DSH gives chalcopyrite zinc germanium phosphide [I-42d, No. 122] a calculated maximum gap around the Fermi energy of 1.889 eV and a calculated electronic gap between occupied and empty levels of 1.889 eV. Measurements on it find a band gap of 2.2 eV.

HSE06 predicts that Re substituting for Si (site 1 of 2) in α-Si3N4 [P31c] (1 in 12) has a calculated maximum gap around the Fermi energy of 1.758 eV, a calculated electronic gap between occupied and empty levels of 1.758 eV and a net spin magnetization integrated over the cell of 1 μB. Experiment gives undoped Si3N4 (P31c) an optical gap of 5.6 eV (powder, diffuse reflectance edge).

HSE06 gives S substituting for O (site 2 of 3) in CaMg3C4O12 [R32] (1 in 24) a calculated maximum gap around the Fermi energy of 4.941 eV and a calculated electronic gap between occupied and empty levels of 4.941 eV.

HSE06 gives Sn substituting for P in RbPS3 [Immm] (1 in 8) a calculated maximum gap around the Fermi energy of 2.338 eV and a largest local spin magnetic moment μ_spin of 0.199 μB.

HSE06 predicts that the point defect Ge_Si in Ba2Se4Si [P2_1/m, No. 11] (1 in 4) has a calculated maximum gap around the Fermi energy of 2.913 eV and a calculated electronic gap between occupied and empty levels of 2.913 eV.

r²SCAN gives the point defect Br_C in cubic diamond (carbon) (1 in 54) a calculated maximum gap around the Fermi energy of 2.198 eV and a calculated electronic gap between occupied and empty levels of 0.000 eV. Experimentally, undoped C (diamond, Fd-3m) has a band gap of 5.48 eV (298 K).

HSE06 gives the point defect Pb_Li in Ca2Li4MgN6Si2 [C2/m, No. 12] (1 in 12) a calculated maximum gap around the Fermi energy of 1.070 eV, a calculated electronic gap between occupied and empty levels of 1.070 eV, a net spin magnetization integrated over the cell of 1 μB and a largest local spin magnetic moment μ_spin of 0.135 μB.

HSE12 predicts that the neutral point defect V_O (site 1 of 3) in O5PdTe2 [C2/c, No. 15] (32-atom cell) has a calculated maximum gap around the Fermi energy of 2.777 eV and a calculated electronic gap between occupied and empty levels of 2.777 eV.

rev-vdW-DF2 predicts that the neutral point defect Se_S in Ga2In2SSe3 [P3m1, No. 156] (32-atom cell) has a calculated maximum gap around the Fermi energy of 0.478 eV and a calculated electronic gap between occupied and empty levels of 0.478 eV.

r2SCAN+rVV10 predicts that the point defect Si_P in ferrous pyrophosphate [C2/m, No. 12] (1 in 6) (remark: doubtful: the cells may differ in a second way, such as a distortion that only some of them made, so their differences needn't come from the stated change) has a calculated maximum gap around the Fermi energy of 1.013 eV and a calculated electronic gap between occupied and empty levels of 0.000 eV.

DD-PBE0 predicts that the neutral point defect V_Te (site 1 of 3) in ordered CdSe0.5Te0.5 [Pmm2, No. 25] (24-atom cell) has a calculated maximum gap around the Fermi energy of 1.360 eV and a calculated electronic gap between occupied and empty levels of 1.360 eV.

B3LYP gives α-strontium metasilicate [C2/c, No. 15] a calculated maximum gap around the Fermi energy of 6.770 eV and a calculated electronic gap between occupied and empty levels of 6.770 eV.